Computed values

Task: estimate the rSCAN result for Al3As6Ga4P (space group R3m) (+3% uniaxial strain along [0001]).
Answer: computed lowest direct band-gap energy E_dir 1.139 eV

Q: What does DFT-HSE06 give for Cs2ClBr (space group P4/mmm)?
A: The computed lowest direct band-gap energy E_dir is 5.651 eV.

Task: estimate the GW (G0W0 from HSE06) result for Al3PAsSb (space group Cm).
Answer: computed lowest direct band-gap energy E_dir 1.749 eV

Task: estimate the DFT-HSE06 result for AgCs4I3 (space group Cmmm).
Answer: computed lowest direct band-gap energy E_dir 2.622 eV

Q: What does DFT-HSE06 give for Cl2F2PdRb2 (space group Pmm2)?
A: The computed lowest direct band-gap energy E_dir is 3.329 eV.

Q: What does DD-RSH-CAM give for strontium thioaluminate (SrAl2S4) (space group I422)?
A: The computed lowest direct band-gap energy E_dir is 5.744 eV.

Q: What does DD-r²SCANH give for MgZnO2 (space group P-3m1) (+0.5% uniaxial strain along [0001])?
A: The computed lowest direct band-gap energy E_dir is 4.802 eV.
Experimentally, MgZnO2 (alloy, P63mc) has a band gap of 4.5 eV (film).

Task: estimate the DFT-HSE06 result for MgCdPbZnSe4 (space group I-4) (+1% uniaxial strain along [110]).
Answer: computed lowest direct band-gap energy E_dir 2.823 eV

Task: estimate the DFT-HSE06 result for F6GeLiRb (space group P312).
Answer: computed lowest direct band-gap energy E_dir 8.761 eV

Task: estimate the DFT-HSE06 result for Al4As2InP3 (space group I-4m2).
Answer: computed lowest direct band-gap energy E_dir 1.896 eV

Task: estimate the GW (G0W0 from PBE) result for F6HgMgNa2 (space group R3) (+1% uniaxial strain along [1-100]).
Answer: computed lowest direct band-gap energy E_dir 6.088 eV

Q: What does DFT-HSE06 give for zinc diarsenide (ZnAs2) (space group Pna21)?
A: The computed lowest direct band-gap energy E_dir is 1.820 eV.
Experiment gives ZnAs2 (P21/c) a band gap of 0.98 eV (300 K, exciton line in transmission plus binding energy).

Q: What does HSE06+D3(BJ) give for Bi3S3SbTe3 (space group Pm) (-2.4% uniaxial strain along [010])?
A: The computed lowest direct band-gap energy E_dir is 0.873 eV.

Task: estimate the DFT-HSE06 result for Cs2IN3 (space group P4/mbm) (on the lattice of Rb2N3I).
Answer: computed lowest direct band-gap energy E_dir 5.260 eV

Q: What does HISS+SOC give for As2In5P2Sb (space group Cm) (+0.8% uniaxial strain along [100])?
A: The computed lowest direct band-gap energy E_dir is 0.754 eV, the total energy per atom referenced to zero strain is 0.581 meV per atom and the longitudinal stress in uniaxial tension (+) or compression (−) is 0.835 GPa.

Task: estimate the DFT-HSE06 result for Cs2MgCl4 (space group I4/mmm) (on the lattice of Cs2CdCl4).
Answer: computed lowest direct band-gap energy E_dir 6.044 eV

Task: estimate the r²SCAN+rVV10 result for Ge2O8SiSn (space group Immm).
Answer: computed lowest direct band-gap energy E_dir 2.850 eV

Q: What does DFT-HSE06 give for Cd4MgTe5 (space group R3m) (+2.25% uniaxial strain along [1-100], other dimensions held)?
A: The computed lowest direct band-gap energy E_dir is 1.602 eV, the total energy per atom referenced to zero strain is 3.376 meV per atom and the longitudinal stress in uniaxial tension (+) or compression (−) is 1.357 GPa.

Q: What does DD-r²SCANH give for CdN6 (space group C2) (at 10 GPa)?
A: The computed lowest direct band-gap energy E_dir is 3.542 eV.

Q: What does DFT-HSE06 give for Cu2K2S4Th (space group C2/m) (+1.5% biaxial strain in the (100) plane)?
A: The computed lowest direct band-gap energy E_dir is 2.091 eV.
As measured, unstrained Cu2K2S4Th (C2/m) has an optical gap of 2.17 eV (at an unstated temperature, by optical spectroscopy).

Task: estimate the HISS result for BaCaS2 (space group P63/mmc).
Answer: computed lowest direct band-gap energy E_dir 4.087 eV

Task: estimate the MVS result for ScAlN2 (space group R3m).
Answer: computed lowest direct band-gap energy E_dir 3.740 eV

Task: estimate the HSEsol result for CuKNa4O2Se (space group P4/mmm) (+1.5% uniaxial strain along [001]).
Answer: computed lowest direct band-gap energy E_dir 2.768 eV

Task: estimate the r²SCANh result for AgKLiTe4V (space group I-4).
Answer: computed lowest direct band-gap energy E_dir 0.561 eV

Task: estimate the GW (G0W0 from r²SCAN) result for MgCuP (space group F-43m).
Answer: computed lowest direct band-gap energy E_dir 1.197 eV

Q: What does DFT-r2SCAN give for CdSe2Te2Zn3 (space group Pm)?
A: The computed lowest direct band-gap energy E_dir is 1.081 eV.

Q: What does AM05 give for Pb5STe4 (space group C2/m)?
A: The computed lowest direct band-gap energy E_dir is 0.693 eV.

Task: estimate the HSE12s result for Al3P2As (space group Imm2).
Answer: computed lowest direct band-gap energy E_dir 2.251 eV

Q: What does QSGW give for hexagonal barium dibromide (-3% uniaxial strain along [1-100])?
A: The computed lowest direct band-gap energy E_dir is 6.674 eV.

Task: estimate the AM05 result for HgMg4S5 (space group I-4m2).
Answer: computed lowest direct band-gap energy E_dir 1.949 eV

Q: What does r²SCANh give for BIn3N3P (space group P3m1)?
A: The computed lowest direct band-gap energy E_dir is 0.194 eV.

Q: What does DD-r²SCANH give for magnesium monoxide (MgO) (space group P42/mnm)?
A: The computed lowest direct band-gap energy E_dir is 7.013 eV.
Experimentally, MgO (Fm-3m) has a band gap of 7.8 eV (direct).